According to r2SCAN+D3(BJ), Ca substituting for Lu in scheelite-type LuVO4 in I41/a (1 in 4) has a calculated widest gap in the density of states around E_F of 2.908 eV and a calculated energy of the lowest unoccupied state relative to the highest occupied state of 0.000 eV. Measurements on undoped LuVO4 (I41/amd) find a band gap of 3.8 eV (single crystal).
At the r2SCAN+D3(BJ)-ATM level, Sr2Ga2Ge(010) in C2/m (8.4-Å-thick slab) (remark: doubtful: it includes the strain energy of another functional's geometry) shows a γ_surf of 0.9 J/m².
According to MACE-MPA-0 (machine-learned potential), the point defect Sn_Bi in Gd6FeBi2 in P-62m (substituted fraction x = 1/6) has a substitutional energy of 0.1 eV.
At the GGA-PBEsol level, the (0001) surface of Mg3Ag2Ga4Al2 in P-3m1 (12.2 Å film) shows a density of states N(E) averaged over approximately E_F ± 0.2 eV of 0.358 states/eV per atom.
At the r²SCAN level, the point defect Hf_Y in Y2ScTe2 in P4/mbm (substituted fraction x = 1/12) shows a lattice parameter along the a axis of 8.089 Å, a unit cell dimension c of 4.007 Å, a mean dopant-site bond length (CN = 6) of 3.045 Å and a change in average atomic volume of -1.378 %.
At the r2SCAN+SOC level, Hf3C2N in P-3m1 (remark: doubtful: it includes the strain energy of another functional's geometry) shows a heat of formation of -1.5 eV/atom.
According to rigid-ion Morse (force field), LiAlSiGeO6 in P2 has a highest zone-center phonon frequency of the computed cell of 1072 cm⁻¹.
At the r²SCAN level, a neutral O interstitial in FePd2Cu in P4/mmm (32-atom cell) shows a density of states N(E) averaged over approximately E_F ± 0.4 eV of 0.581 states/eV per atom, a spin polarization P close to the Fermi level of -53.04 %, a total magnetization of the cell of 30.4 Bohr magnetons and a largest atomic spin magnetic moment of 3.353 Bohr magnetons.
At the PBEsol+D3(BJ) level, the point defect In_Zn (site 1 of 3) in Mg2Zn3Se2Te3 in Cm (substituted fraction x = 1/9) (remark: doubtful: it includes the strain energy of another functional's geometry) shows a substitutional energy of 1.3 eV.
According to r²SCAN, B-type yttrium sesquioxide has a cell volume per atom of 14 Å^3/atom. As measured, Y2O3 (Ia-3) has a volume of 14.90 Å³/atom (295 K, diffraction).
According to r²SCAN, Ba3Sr3Ca(0001) in P6_3/m (10.3-Å-thick slab) has an E_vac − E_F of 2.5 eV.
At the GGA-PBEsol level, Co7CuAg2 in Amm2 shows a calculated band gap of 0.0 eV.